Within r2SCAN+SOC, Ta2GaC [P6_3/mmc] (at p = 15 GPa) is found to have a volume of 13.3 Å³/atom.
Within HSE, La3Pb4 [Immm] is found to have a volume of 33.9 Å³/atom.
K2I3BrF2 [I4mm] was studied in r²SCAN, where its volume equals 32.3 Å³/atom.
Within r²SCAN, rutile MoO2 [P42/mnm] (+0.75% biaxial strain in the (110) plane) is found to have a volume of 11.5 Å³/atom. Experiment gives unstrained MoO2 (P42/mnm) a volume of 11.02 Å³/atom (diffraction).
Zn2TeSe [P-4m2] was studied in HSE, where its volume equals 26.0 Å³/atom.
Within PET-OMAD-S (machine-learned potential), Ca3PdCu [P21/m] is found to have a volume of 25.0 Å³/atom.
Ta2O5 [Pmmn] (-1% [100] uniaxial strain) was studied in PET-OMat-S+D3(BJ) (machine-learned potential), where its volume equals 13.9 Å³/atom. As measured, unstrained Ta2O5 (Pmmm) has a volume of 12.73 Å³/atom (diffraction).
Within DFT-LDA, CdAlF5 [Immm] is found to have a volume of 12.7 Å³/atom.
ScTaN2O [P4mm] was studied in DFT-LDA, where its volume equals 13.2 Å³/atom.
Within r²SCAN, Ag4CdHgBr8 [Amm2] is found to have a volume of 32.1 Å³/atom.
Within rev-vdW-DF2, HfZrO4 [P-4m2] (biaxially strained by -1.2% in the (001) plane) is found to have a volume of 11.0 Å³/atom.
Within PET-OMAD-S (machine-learned potential), Mg2Zn2CdSe4Te [Cm] (R3m order with 40% unlike pairs) is found to have a volume of 26.3 Å³/atom.